Calculated properties

Calculations on pyrite-type gold diantimonide with GGA-PBE yield a unit-cell parameter a of 6.780 Å. Experiment gives AuSb2 (Pa-3) a = 6.66 Å (cP12). Calculations on a Fe atom occupying a Cr lattice site in chromium trifluoride (CrF3) (space group R-3c) (1-in-8 replacement) with r²SCAN yield a unit-cell parameter a of 4.919 Å, a lattice constant c of 13.32 Å, a mean distance between the dopant and its 6 nearest neighbours of 1.924 Å and a volume change per atom of 1.160 %. With GGA-PBEsol, we obtain for Sc substituting for Hf (site 3 of 3) in Hf5Co4Ni (space group P4/mmm) (20% Sc) a unit-cell parameter a of 3.097 Å, a mean distance between the dopant and its 8 nearest neighbours of 2.719 Å and a volume change per atom of -0.682 %. With GGA-PBEsol, we obtain for a Mg atom occupying an Y lattice site in YScIn2N4 (space group Pmmm) (1-in-4 replacement) a unit-cell parameter a of 3.273 Å, a b-axis length of 4.633 Å, a lattice constant c of 6.575 Å, a mean distance between the dopant and its 6 nearest neighbours of 2.332 Å and a volume change per atom of -2.006 %. With r²SCAN, we obtain for ordered Sn0.25Si0.75 (space group P3m1) a unit-cell parameter a of 4.025 Å and a lattice constant c of 6.687 Å. With GGA-PBEsol, we obtain for a Cd atom occupying an In lattice site in wurtzite indium(III) nitride (5.56% Cd doping) a unit-cell parameter a of 3.539 Å, a lattice constant c of 5.730 Å, a mean distance between the dopant and its 4 nearest neighbours of 2.234 Å and a volume change per atom of 0.265 %. With GGA-PBE, we obtain for Zn substituting for Co in CoAl2 (space group P-3m1) (25% Zn) a unit-cell parameter a of 2.770 Å, a lattice constant c of 13.14 Å, a mean distance between the dopant and its 12 nearest neighbours of 2.729 Å and a volume change per atom of 2.989 %. Calculations on hcp Au (space group P63/mmc) with GGA-PBEsol yield a unit-cell parameter a of 2.847 Å and a lattice constant c of 4.853 Å. As measured, it has a = 2.9, c = 4.88 Å (diffraction). Calculations on Ga substituting for Cd (site 2 of 3) in Cd3Zn3S4Se2 (space group P3m1) (1 in 9) with GGA-PBEsol yield a unit-cell parameter a of 4.002 Å, a lattice constant c of 19.85 Å, a mean distance between the dopant and its 4 nearest neighbours of 2.460 Å and a volume change per atom of -0.247 %. With GGA-PBE, we obtain for AlCu (space group R-3m) a unit-cell parameter a of 2.787 Å and a lattice constant c of 12.34 Å. With GGA-PBEsol, we obtain for a sheet of MoSSe a unit-cell parameter a of 3.202 Å and a vertical distance between the top and bottom atoms of 3.224 Å. Calculations on MgZn5O6 (space group P3m1) with GGA-PBE yield a unit-cell parameter a of 3.285 Å and a lattice constant c of 15.80 Å.